Simulation summary

La2Sr2O5 (space group Cmcm, No. 63) | GGA-PBEsol | average volume per atom: 17.1 Å³/atom
CuTmTe2 (space group P3m1, No. 156) | HSE06 hybrid DFT | phonon thermal conductivity in the direction of highest conductivity at 300 K from HSE06 Boltzmann transport calculations: 2.92 W/mK
TaY3O7 (space group C222_1, No. 20) | r²SCAN, of the electrons alone, at long wavelengths | birefringence: 0.035 | n: 2.047
hexavanadium tridecaoxide (space group C2/m, No. 12) | r²SCAN+U | average volume per atom: 11.4 Å³/atom; vs experiment: volume 11.49 Å³/atom (diffraction)
Ag2MgSiS4 (space group I-42m) | strained cells' stresses (r²SCAN) | P-wave modulus (AMSET input): 88 GPa
ScCuSrTe3 (space group Cmcm, No. 63) | strained cells' levels (r²SCAN, without spin-orbit coupling) | deformation potential E_def of the valence band: 1.9 eV
Fe5SiO8 (space group P2_1/c, No. 14) | r²SCAN+U | highest zone-centre vibrational wavenumber excluding the longitudinal-optical (LO) shift: 879 1/cm | strongest IR peak intensity normalized to the sum of all IR intensities: 8 % | integrated intensity of the strongest infrared band: 909 km/mol per formula unit | total IR intensity per unit volume: 72.39 km/mol per Å³
KNdTe2 (space group R-3m) | HSE06 hybrid DFT (remark: 4f levels left out) | theoretical smallest direct gap: 2.69 eV
Be4ReV (space group F-43m, No. 216), (110) surface plane | r2SCAN meta-GGA | γ_surf: 3.50 J m-2
Al2Ca3P4 (space group C2/c, No. 15) | r2SCAN meta-GGA | calculated density: 2.47 g/cc | decomposition energy (negative if stable): -35 meV per atom | energy of cohesion: 4.19 eV atom⁻¹; vs experiment: density 2.474 g/cm³ (monoclinic, 200 K, calculated from X-ray cell)
Hf2Sr3O7 (space group Ccce, No. 68) | r2SCAN meta-GGA | calculated density: 6.96 g/cc | decomposition energy (negative if stable): 11 meV per atom | energy of cohesion: 6.71 eV atom⁻¹
GaMgAgSe3 (space group Cc, No. 9) | a fit to the RPA's screening (on r²SCAN's bands) | screening parameter: 1.18 Å⁻¹
Mo7Ta (space group C2/m, No. 12), spin-orbit: if heavy | the Boltzmann equation for a metal (on r²SCAN's electron-phonon coupling, with PBEsol's spin-orbit correction) | r2SCAN electron-phonon resistivity at 300 K, SOC-corrected where applicable: 5.55 μΩ-cm | phonon contribution to the resistivity at T = 300 K along the best-conducting axis: 5.39 μΩ-cm | ratio of the resistivity along the least conductive direction to that along the most conductive: 1.08 | electron MFP at 300 K (r²SCAN, incl. SOC correction if any): 15.7 nm | r2SCAN Drude scattering time τ of electrons at 300 K, including any SOC correction: 15.7 fs | r2SCAN resistivity of a square wire of width 8 nm at 300 K, including any spin-orbit correction: 12.2 μΩ-cm
rock-salt titanium(IV) carbide | r2SCAN meta-GGA | heat of formation: -0.98 eV atom⁻¹; vs experiment: formation enthalpy -184.5 kJ/mol (298 K)
CuNa4O3 (space group Cc, No. 9) | Boltzmann equation in r²SCAN+U | wave-like tunneling fraction of the lattice thermal conductivity at 300 K from the Boltzmann transport equation with r2SCAN+U: 51.06 % | mean relative phonon linewidth at 300 K (BTE, r2SCAN+U): 7.46 %
Sn2AgTh (space group P4/mmm, No. 123) | r2SCAN meta-GGA | magnetic moment per atom: 0.00 Bohr magnetons per atom
CsGaS2-mC16 (space group C2/c) | AMSET without the carriers' screening of phonons (r²SCAN's bands fitted to HSE06's, with spin-orbit coupling) | polar optical phonon (POP) fraction of intrinsic electron scattering at 600 K: 98 % | best-to-worst-axis S²σ ratio at 600 K from AMSET, at the electron concentration that maximizes the best-axis S²σ: 11.3 | n-type PF_max at 600 K (AMSET, best axis): 6.2 μW/(cm K²) | electrical conductivity at an electron concentration of 10¹⁹ cm⁻³ and 600 K (AMSET): 18 S/cm | electron mobility at n = 10¹⁹ cm⁻³ and 600 K (AMSET): 11 cm²/Vs
Zr2Y3N4 (space group P-3m1, No. 164) | GGA-PBEsol | calculated density: 6.28 g/cc | decomposition energy (negative if stable): 29 meV per atom | electronic density of states at the Fermi level N(EF): 0.48 per eV per atom
HfIn2S3 (space group P2_1/m, No. 11) | HSEsol | average volume per atom: 24.2 Å³/atom
Ag2Ti3 (space group I4/mmm, No. 139) | r2SCAN meta-GGA | spin polarization P of the electric current (P < 0 for minority spin): -14 % | lowest intraband plasma frequency over all polarization directions: 1.90 eV | largest principal value of the plasma frequency tensor: 2.47 eV | ρλ figure of merit: 22.6 10⁻¹⁶ Ω m² | ρλ figure of merit along the optimum axis: 20.0 10⁻¹⁶ Ω m² | ρλ along the worst axis: 30.7 10⁻¹⁶ Ω m²
Zr8O3N2 (space group R-3m, No. 166) | r2SCAN meta-GGA | magnetic moment per atom: 0.00 Bohr magnetons per atom
HgTl2SiSe4 (space group I-42m, No. 121) | r²SCANh, of the electrons alone, at long wavelengths | birefringence: 0.195 | n: 2.801
magnesium hafnate (space group R-3, No. 148) | r2SCAN meta-GGA | bulk modulus B: 161 GPa
B2 CoFe (space group Pm-3m, No. 221) | GGA-PBEsol | direction-averaged CLTE (PBEsol, full QHA, T = 300 K): 7.9 ×10⁻⁶ K⁻¹ | fraction of the positive expansion contribution compensated by NTE modes (mode Grüneisen parameter γi < 0) at 300 K, calculated with PBEsol: 0.00 %
AuPd15Ti4 (space group P4/mmm, No. 123) | r2SCAN meta-GGA | shear elastic modulus: 82 GPa | Young's modulus: 214 GPa
boron monosulfide (space group P6_3/mmc, No. 194) | rev-vdW-DF2 | average volume per atom: 13.8 Å³/atom
Nb5SiB2 T2 phase, (112) surface plane | r2SCAN meta-GGA | γ_surf: 3.05 J m-2
PdBaGe2 (space group Pmmn, No. 59) | linear response in r²SCAN | electron-phonon coupling constant λ (r2SCAN): 0.38
tetragonal tungstic oxide (space group P4/nmm, No. 129) | r²SCAN's bands fitted to HSE06's (with spin-orbit coupling) | bandgap of the input band structure (HSE06 with spin-orbit coupling, negative if the bands overlap): 1.69 eV
hcp Ni (space group P63/mmc) | r2SCAN meta-GGA | calculated density: 9.24 g/cc | decomposition energy (negative if stable): 47 meV per atom | energy of cohesion: 4.61 eV atom⁻¹ | electronic density of states at the Fermi level N(EF): 1.53 per eV per atom; vs experiment: Ni (Fm-3m): cohesive energy 4.44 eV per atom (extrapolated to 0 K); Ni (fcc, Fm-3m): density 8.9 g/cm³ (298 K)
AgInS2 (space group Pna21) | DD-RSH-CAM with spin-orbit coupling | theoretical difference between the lowest direct and fundamental band gaps (E_dir − Eg) in DD-RSH-CAM: 0.00 eV
InSb3S6 (space group R3m, No. 160) | r²SCAN+rVV10 | bulk modulus B: 38 GPa